Calculated properties

A (001) film of CrB (about 9 Å thick) was studied in r²SCAN (remark: doubtful), where its work function φ equals 4.9 eV. A thin film exposing the (0001) face of Y (about 11 Å thick, with Hf for the outermost Y) was studied in GGA-PBE, where its work function φ equals 3.9 eV. Within r²SCAN, a (010) slab of titanium platinum silicide (TiPtSi) (#62) (9.5 Å film) is found to have a work function φ of 4.7 eV. δ-Ni$_2$Si(010) (3.7 Å film) was studied in GGA-PBE, where its work function φ equals 4.9 eV. Experiment gives Ni2Si (Pnma) a work function of 4.9 eV. fcc In(110) (10.1 Å film) was studied in BLYP, where its work function φ equals 3.3 eV. Experimentally, In (I4/mmm) has a work function of 4.12 eV. Within GGA-PBE, a thin film exposing the (100) face of chromium oxide (CrO$_2$) (about 9 Å thick, with Se for the outermost O) is found to have a work function φ of 5.3 eV. The (100) surface of ε-Ag3Sn (Pmmn) (9.8 Å film) was studied in r²SCAN+D3(BJ)+SOC, where its work function φ equals 4.4 eV. Ni$_2$AsBi(11$\bar{2}$0) (#187) (7.6 Å film) was studied in GGA-PBE, where its work function φ equals 4.5 eV. Within HSE, a (001) slab of tungsten molybdenum silicide (W$_2$MoSi$_6$) (#21) (6.6 Å film) is found to have a work function φ of 4.3 eV. Within r²SCAN, a (101) slab of platinum germanide (PtGe$_4$) (#125) (7.6 Å film) is found to have a work function φ of 4.5 eV. A (110) slab of tungsten aluminum silicide (W$_2$AlSi$_3$) (#99) (4.6 Å film) was studied in GGA-PBE, where its work function φ equals 4.5 eV. Within GGA-PBE, the (001) surface of IrCoSi2 (P21) (9.2 Å film) is found to have a work function φ of 4.6 eV.